Simulation summary

## MgSiO$_{3}$ ilmenite
MACE-MPA-0 (machine-learned potential) results
heat of formation: -2.9 eV atom⁻¹
experiment: formation enthalpy -1486.6 kJ/mol, or -3.0815 eV/atom (ilmenite, 298.15 K)

## Ga$_{5}$AlP$_{2}$As$_{4}$ [Pm, #6]
PBE results
remark: doubtful: it includes the strain energy of another functional's geometry
heat of formation: -0.4 eV atom⁻¹

## gamma-TeO$_{2}$ [P2$_{1}$2$_{1}$2$_{1}$, #19]
WC results
remark: doubtful: it includes the strain energy of another functional's geometry
heat of formation: -1.1 eV atom⁻¹
experiment: TeO2 (P43212): formation enthalpy -322.7 kJ/mol, or -1.115 eV/atom (298.15 K)

## beta-SiC
PBE results
heat of formation: -0.3 eV atom⁻¹
experiment: formation enthalpy -62.7 kJ/mol (3C, 298 K)

## WMoN$_{2}$ [P$\bar{6}$m2, #187]
PBEsol results
heat of formation: -0.4 eV atom⁻¹

## Ru$_{2}$GeSi [P2$_{1}$, #4]
PBEsol results
heat of formation: -0.5 eV atom⁻¹

## ZrTi$_{3}$Si$_{4}$ [Pm, #6]
PET-OMAD-S (machine-learned potential) results
heat of formation: -0.9 eV atom⁻¹

## Zr4Sc2GaTe2 [Amm2]
PBE results
remark: doubtful: it includes the strain energy of another functional's geometry
heat of formation: -0.7 eV atom⁻¹